Computed values

[GGA-PBE] Fe₂CoNi intermetallic in P4/mmm (remark: doubtful): spin polarisation near the Fermi level = -75.25 %
[DFT-LDA] LaFe4P12 in Im-3, +2.25% biaxial strain in the (001) plane (remark: doubtful): density of states within about 0.4 eV of the Fermi level = 0.292 states/eV per atom
[optB88-vdW] Ti₃Ta₃C₄N₂ in P4mm (remark: doubtful: it includes the strain energy of another functional's geometry): formation energy = -1.19 eV per atom
[GGA-PBEsol] Sn₄S₅TeSe₂ in Cm: volume = 25.0 Å³ per atom
[PET-OMAD-S (machine-learned potential)] BiSb₃SeTe₅ in Imm2 (remark: without LO-TO splitting): highest zone-center phonon = 147 cm⁻¹
[GGA-PBE] barium manganese arsenide in I4/mmm, spins ferromagnetic: volume = 20.5 Å³ per atom
[GFN1-xTB (tight binding)] NiSi2 in Fm-3m, +2.4% uniaxial strain along [001] (remark: without LO-TO splitting): highest zone-center phonon = 202 cm⁻¹
[r²SCAN] rock salt hafnium mononitride: volume = 11.5 Å³ per atom; vs measured: volume = 11.53 Å³/atom (diffraction)
[GGA-PBEsol] MgPb3ZnTe5 in Cm: electron effective mass = 0.26 electron masses
[r²SCAN] cadmium metal in I4/mmm: volume = 22.3 Å³ per atom; vs measured: Cd (P63/mmc): volume = 21.59 Å³/atom (diffraction)
[revPBE] strontium copper antimonide (SrCuSb) in P6₃/mmc, -2% uniaxial strain along [0001]: energy relative to the unstrained cell = 2.653 meV/atom, uniaxial stress, positive in tension = -1.131 GPa
[GGA-PBEsol] WMoS3Se, sheet (remark: doubtful): ionization energy = 5.89 eV
[r²SCAN] thallium gallium aluminum arsenide (TlGa₃AlAs₅) in R3m: volume = 24.2 Å³ per atom
[HSE] VCrBr6, sheet, on the lattice of VCrCl6: magnetic moment = 0.62 μB per atom
[HSE06@PBE] indium gallium aluminum phosphide (InGaAlP₃) in P3m1, +2% biaxial strain in the (0001) plane, other dimensions held: calculated smallest direct gap = 1.724 eV
[r²SCAN] SrTi2SnO6 in P4/mmm: lattice constant a = 3.916 Å, lattice constant c = 7.839 Å, density = 5.499 g/cm³, mean distance to the nearest neighbour = 2.119 Å
[GGA-PBEsol] B₂CS in R3m: bulk modulus = 149 GPa
[HSE] lanthanum aluminum tantalum oxide (La₂AlTaO₇) in Cmmm: calculated smallest direct gap = 2.012 eV
[rigid-ion Morse (force field)] cobalt chromium iron oxide (Co₂CrFe₃O₈) in R3̄m, -0.75% biaxial strain in the (0001) plane: energy relative to the unstrained cell = 1.212 meV/atom, mean in-plane stress, positive in tension = -2.521 GPa
[GGA-PBEsol] PbO in P42/mmc: elastic constant C11 = 96.41 GPa, elastic constant C12 = 17.43 GPa, elastic constant C13 = 57.58 GPa, elastic constant C33 = 172.0 GPa, elastic constant C44 = 19.28 GPa, shear modulus (Hill average) = 12.48 GPa
[DFT-LDA] Cd₃S₂Te in P3m1, -2% biaxial strain in the (0001) plane: energy relative to the unstrained cell = 6.817 meV/atom, mean in-plane stress, positive in tension = -1.931 GPa
[WC] Au₂Bi intermetallic in Fd3̄m: density of states within about 0.2 eV of the Fermi level = 0.225 states/eV per atom
[GGA-PBE] titanium bismuth aluminum oxide (TiBiAl₂O₆) in R3: density = 6.351 g/cm³, mean distance to the nearest neighbour = 1.962 Å, lattice constant a = 5.231 Å, lattice constant c = 13.46 Å, mean distance from the Al site to its first shell of neighbours = 1.937 Å
[GGA-PBE] GeSi₂O₆ in C222, +3% uniaxial strain along [010], other dimensions held: uniaxial stress, positive in tension = 4.465 GPa